First-principles data

## BN (No. 187)
DFT-LDA results
computed smallest direct gap: 4.360 eV
experiment: BN (hexagonal (h-BN), P63/mmc): smallest direct gap = 6.4 eV (film, 300 K, photocurrent spectroscopy)

## Ga2PAs(11-20) surface (No. 156), 5.9 Å film
HSE06@PBE results
computed smallest direct gap: 1.575 eV
experiment: GaP0.5As0.5 (alloy, F-43m): smallest direct gap = 2.04 eV (polycrystal, 1e+17 carriers per cm³, 300 K, electroreflectance)